Calculated properties

Within r²SCAN, a neutral In vacancy (next to 1 N) in In6NPSb4 (space group Pmm2) (24-atom cell) is found to have a density of electronic states g(E) within roughly 0.4 eV on either side of the Fermi level of 0.355 states/eV per atom.
NbPd$_{3}$ (space group No. 59) was studied in BEEF-vdW, where its density of electronic states g(E) within roughly 0.4 eV on either side of the Fermi level equals 0.639 states/eV per atom.
Within HSE, Cd substituting for Mg in MgIr2In (space group Fm-3m) (1 in 8) is found to have a density of electronic states g(E) within roughly 0.4 eV on either side of the Fermi level of 0.239 states/eV per atom.
Within vdW-DF3-opt2, Au$_{3}$CuIn (space group No. 14) is found to have a density of electronic states g(E) within roughly 0.4 eV on either side of the Fermi level of 0.276 states/eV per atom.
Within optB88-vdW, a neutral Rh-on-Mg antisite in MgRh2PtB (space group P4/mmm) (30-atom cell) is found to have a density of electronic states g(E) within roughly 0.4 eV on either side of the Fermi level of 0.757 states/eV per atom.
MgScAg10 (space group Imm2) was studied in GGA-PBEsol, where its density of electronic states g(E) within roughly 0.4 eV on either side of the Fermi level equals 0.402 states/eV per atom and its E$_{mix}$ (ref. ScAg$_{5}$ and MgAg$_{5}$, both P-62m) equals 8.550 meV per atom.
Within r²SCAN+rVV10, Sn$_{3}$Ge$_{7}$Si$_{2}$ (space group No. 8) is found to have a density of electronic states g(E) within roughly 0.4 eV on either side of the Fermi level of 0.035 states/eV per atom.
Within HISS, a neutral V vacancy (site 3 of 5) in V12AuGa3 (space group Pmmm) (32-atom cell) is found to have a density of electronic states g(E) within roughly 0.4 eV on either side of the Fermi level of 0.735 states/eV per atom.
Within optB88-vdW, Li replacing Pd (LiPd) in PdZn$_{7}$ (space group No. 225) (1 of 4 replaced) is found to have a density of electronic states g(E) within roughly 0.4 eV on either side of the Fermi level of 0.290 states/eV per atom.
Within r²SCAN, Ga replacing In (GaIn) in Ca$_{8}$PtIn$_{2}$ (space group No. 2) (1 of 6 replaced) is found to have a density of electronic states g(E) within roughly 0.4 eV on either side of the Fermi level of 0.680 states/eV per atom.
Within r²SCAN+rVV10+SOC, Nb replacing Zr (NbZr) in Zr$_{2}$Pd$_{9}$Ge (space group No. 123) (1 of 4 replaced) (remark: doubtful: the average over energy may be far from the value at the Fermi level itself, and can even change the other way) is found to have a density of electronic states g(E) within roughly 0.4 eV on either side of the Fermi level of 0.334 states/eV per atom.
MgCo$_{2}$P$_{2}$ (space group No. 69) was studied in DFT-LDA, where its density of electronic states g(E) within roughly 0.4 eV on either side of the Fermi level equals 0.538 states/eV per atom.
Neutral antisite Sr on the Mg sublattice (SrMg) in BaSrMg$_{2}$Si$_{2}$ (space group No. 99) (cell size N$_{atoms}$ = 24) was studied in HSE, where its density of electronic states g(E) within roughly 0.4 eV on either side of the Fermi level equals 0.070 states/eV per atom.
Within r²SCAN, a neutral Cr vacancy (next to 2 Co and 6 Cr) in Cr8Co (space group I4/mmm) (27-atom cell) (remark: doubtful: the cells may be in different spin or electronic states, so their differences needn't come from the stated change) is found to have a density of electronic states g(E) within roughly 0.4 eV on either side of the Fermi level of 0.840 states/eV per atom, a DOS spin polarization near E$_{F}$ of 14.23 % and a total magnetization of the cell of 8.177 μ_B.
Within GAM, A15 Mo$_{3}$Pt (space group No. 223) is found to have a density of electronic states g(E) within roughly 0.4 eV on either side of the Fermi level of 1.021 states/eV per atom, a polycrystalline shear modulus in the Voigt-Reuss-Hill approximation of 117.7 GPa, a polycrystalline Young's modulus (Hill) of 305.9 GPa, an elastic constant C$_{11}$ of 517.6 GPa, an elastic constant C$_{12}$ of 122.0 GPa and an elastic constant C$_{44}$ of 82.04 GPa.
TiNbPd$_{2}$Si$_{2}$ (space group No. 31) was studied in DFT-LDA (remark: doubtful: the average over energy may be far from the value at the Fermi level itself, and can even change the other way), where its density of electronic states g(E) within roughly 0.4 eV on either side of the Fermi level equals 0.577 states/eV per atom.
hexagonal Mn$_{3}$Ge (space group No. 194) was studied in BEEF-vdW, where its density of electronic states g(E) within roughly 0.4 eV on either side of the Fermi level equals 0.979 states/eV per atom, its DOS spin polarization near E$_{F}$ equals -19.63 % and its largest single-site spin moment (m$_{max}$) equals 3.073 μ_B. In experiments on it, the ordered moment is 2.2 μB (hexagonal, breathing kagome, for Mn, 10 K, polarized neutron diffraction).
Within OFR2, N replacing O (NO) in Ra$_{2}$ScPtO$_{6}$ (space group No. 225) (1 of 24 replaced) is found to have a density of electronic states g(E) within roughly 0.4 eV on either side of the Fermi level of 0.532 states/eV per atom.
Within GGA-PBEsol, neutral antisite Ti on the Zn sublattice (TiZn) in TiNbZn$_{4}$ (space group No. 216) (cell size N$_{atoms}$ = 24) is found to have a density of electronic states g(E) within roughly 0.4 eV on either side of the Fermi level of 0.934 states/eV per atom.
La2ScPt2 (space group P4/mbm) was studied in DFT-LDA, where its density of electronic states g(E) within roughly 0.4 eV on either side of the Fermi level equals 1.071 states/eV per atom.
A neutral vacant Ni site (VNi) in IrRhNiAl$_{3}$ (space group No. 156) (cell size N$_{atoms}$ = 36) was studied in HSE, where its density of electronic states g(E) within roughly 0.4 eV on either side of the Fermi level equals 0.318 states/eV per atom.
Within optPBE-vdW, Pt replacing Cu (PtCu) (next to 8 Cu and 4 Rh) in Rh$_{2}$Cu$_{5}$ (space group No. 2) (1 of 20 replaced) is found to have a density of electronic states g(E) within roughly 0.4 eV on either side of the Fermi level of 0.989 states/eV per atom.
Within r²SCAN, NaBi2 (space group Fd-3m) (remark: doubtful) is found to have a density of electronic states g(E) within roughly 0.4 eV on either side of the Fermi level of 0.522 states/eV per atom.
Within GGA-PBEsol, neutral antisite Ir on the Cr sublattice (IrCr) in MoCr$_{4}$Ir (space group No. 216) (cell size N$_{atoms}$ = 24) is found to have a density of electronic states g(E) within roughly 0.4 eV on either side of the Fermi level of 0.887 states/eV per atom.
Within OFR2, Li substituting for Rh in Nb3Rh (space group Pm-3n) (1 in 8) is found to have a density of electronic states g(E) within roughly 0.4 eV on either side of the Fermi level of 0.899 states/eV per atom.
Within HISS+SOC, Zr$_{2}$Ta$_{2}$MoC$_{5}$ (space group No. 8) is found to have a density of electronic states g(E) within roughly 0.4 eV on either side of the Fermi level of 0.225 states/eV per atom.
ZnSn$_{2}$ (space group No. 225) was studied in vdW-DF3-opt1 (remark: doubtful), where its density of electronic states g(E) within roughly 0.4 eV on either side of the Fermi level equals 0.334 states/eV per atom.
Within MS-PBEl, Cu replacing Rh (CuRh) in Mg$_{6}$Rh$_{2}$Pt (space group No. 164) (1 of 8 replaced) is found to have a density of electronic states g(E) within roughly 0.4 eV on either side of the Fermi level of 0.355 states/eV per atom.
ZrTi$_{3}$Zn$_{8}$ (space group No. 156) was studied in r²SCAN, where its density of electronic states g(E) within roughly 0.4 eV on either side of the Fermi level equals 0.438 states/eV per atom, its DOS spin polarization near E$_{F}$ equals -7.13 % and its largest single-site spin moment (m$_{max}$) equals 1.436 μ_B.
Within GGA-PBEsol, Pd$_{2}$Cu$_{3}$ (space group No. 12) is found to have a density of electronic states g(E) within roughly 0.4 eV on either side of the Fermi level of 0.442 states/eV per atom.
La replacing Sr (LaSr) in SrCoGa$_{5}$ (space group No. 123) (1 of 4 replaced) was studied in GGA-PBEsol, where its density of electronic states g(E) within roughly 0.4 eV on either side of the Fermi level equals 0.393 states/eV per atom.
Within r²SCAN, Cu substituting for Pd in CaPd2NiGa4 (space group R-3m) (1 in 8) is found to have a density of electronic states g(E) within roughly 0.4 eV on either side of the Fermi level of 0.366 states/eV per atom.